K2CuTiS4 (P-6m2), Se substituting for S (next to 3 Cu), 1 in 16; GGA-PBEsol; lattice constant a 4.084 Å; lattice constant c 13.25 Å; mean distance from the doped site to its 3 nearest neighbours 2.467 Å; change in volume per atom 1.181 %
SnZnO3(001) (C2/m), 15.3 Å slab; r²SCAN; ionization potential 8.03 eV
W4TaY (F-43m), substitutional molybdenum on the tantalum site (Mo_Ta), substituted fraction x = 1/4; GGA-PBEsol; lattice constant a 7.574 Å; mean distance from the doped site to its 16 nearest neighbours 3.171 Å; change in volume per atom -0.376 %
β-GaAlO3; MACE-MPA-0 (machine-learned potential); formation energy -2.57 eV/atom
PtIrGeSi(100) (Pmn2_1), 10.8 Å slab; r²SCAN; surface energy 1.81 J/m2
Sn2GaAg9 (P-3m1); GGA-PBEsol; bulk modulus 102 GPa
B32 CdLi(111), 7.6 Å slab; BLYP; work function 3.79 eV
Pt4NiPdSi3 (Pm); PET-OMat-S (machine-learned potential); formation energy -0.64 eV/atom
ZnPd4Mn(010) (P2_1/m), 4.1 Å slab; GGA-PBE (remark: not the ground state); surface energy 1.39 J/m2
YCl3 (C2/m), freestanding sheet, 1-layer-thick film; vdW-DF-cx; ionization potential 8.30 eV
wurtzite InP; GGA-PBE; volume 26.4 Å³/atom [measured: InP (F-43m): volume 25.03 Å³/atom (diffraction)]
ZrLa4Si2O12 (R-3); MACE-MPA-0 (machine-learned potential); shear modulus (Hill average) 64.28 GPa; Young's modulus (Hill average) 170.8 GPa; elastic constant C11 296.9 GPa; elastic constant C12 133.0 GPa; elastic constant C13 105.2 GPa; elastic constant C33 233.5 GPa
pyrophanite (TiMnO3) (R-3); GGA-PBE (remark: not the ground state); largest spin moment on one atom 4.215 μB [measured: ordered moment 4.529 μB (for Mn, 5 K, neutron powder diffraction)]
α-NaS (P-62m), (10-10) surface, 17.6 Å film; PW91; electron affinity 3.40 eV
SnVS2Se2 (Pm); PBE+D3(BJ); volume 21.3 Å³/atom
ice VIII (H2O) (I41/amd), N substituting for O, 25% N; PBE+D3(BJ); net spin moment of the cell 1 μB
alpha-SnO (P4/nmm), sheet, 2 layers; r2SCAN+rVV10; ionization potential 4.70 eV [measured: SnO (P4/nmm): ionisation energy 4.65 eV (film, p-type, measured in air, photoelectron spectroscopy in air)]
PtSnS4 (P3m1), neutral platinum antisite on the sulfur site (Pt_S) (site 4 of 4), 24-atom simulation cell; rev-vdW-DF2; calculated widest gap near the Fermi level 0.313 eV; calculated gap between filled and empty levels 0.313 eV
C11b WSi2, neutral nitrogen interstitial (N_i), 27-atom supercell, Si-rich conditions; GGA-PBE; formation energy 2.92 eV
PbGe3STe3 (Pm); LDA (VWN); electron effective mass 0.46 m_e
GeSb2Te4 (R-3m); GGA-PBEsol; density of states within about 0.4 eV of the Fermi level 0.435 states/eV per atom
GaAlNd2O6 (R-3); GGA-PBEsol; formation energy -3.04 eV/atom
1H-AlCaSi(11-20), 12.6 Å slab; GGA-PBE; surface energy 0.97 J/m2
Ga3AsSb2 (P3m1), substitutional tin on the gallium site (Sn_Ga) (next to 1 As and 3 Sb), substituted fraction x = 1/12; revPBE (remark: doubtful: it includes the strain energy of another functional's geometry); substitution energy 0.84 eV